DFT results

| Crystal | Symmetry | Case | Theory | Remark | Result | measured |
|---|---|---|---|---|---|---|
| ZnReTaY | F$\bar{4}$3m | - | r²SCAN | - | density of states within about 0.2 eV of the Fermi level 0.643 states/eV per atom; mean Fermi velocity 3.401 10⁵ m/s | - |
| ordered Sn$_{0.25}$Si$_{0.75}$O$_{2}$ | Immm | +3% isotropic strain within the (010) plane | GGA-PBE | - | energy relative to the unstrained cell 28.31 meV/atom; mean in-plane stress, positive in tension 15.57 GPa | - |
| Hg$_{7}$S$_{6}$Se | R3m | cell parameters taken from Cd$_{7}$S$_{6}$Se | DFT-LDA | - | theoretical band gap 0.00 eV | - |
| Fe$_{2}$BiLaO$_{6}$ | R32 | -2.4% isotropic strain within the (0001) plane | GGA-PBE | - | net magnetic moment 0.61 μB/atom | - |
| valentinite (antimony trioxide) | - | -0.5% isotropic strain within the (010) plane | GGA-PBEsol | - | lattice constant a 4.905 Å; lattice constant b 12.35 Å; lattice constant c 5.381 Å; density 5.940 g/cm³; mean distance to the nearest neighbour 2.021 Å; shortest distance from Sb to its first shell of neighbours 2.009 Å | Sb2O3 (beta, orthorhombic valentinite, Pccn): a = 4.912, b = 12.47, c = 5.415 Å (300 K, powder neutron diffraction, on the paper's own axes); unstrained Sb2O3 (valentinite, Pccn): density 5.79 g/cm³ |
| Ge$_{3}$SSe$_{2}$ | Immm | - | TPSS | doubtful: it includes the strain energy of another functional's geometry | formation energy -0.25 eV/atom | - |
| SnNbPb$_{2}$O$_{6}$ | P4/mmm | - | MACE-MPA-0 (machine-learned potential) | without LO-TO splitting | highest zone-center phonon frequency 587 cm-1 | - |
| Bi$_{2}$Sb$_{2}$P$_{3}$Br$_{3}$ | Cm | - | GGA-PBEsol | - | formation energy -0.01 eV/atom | - |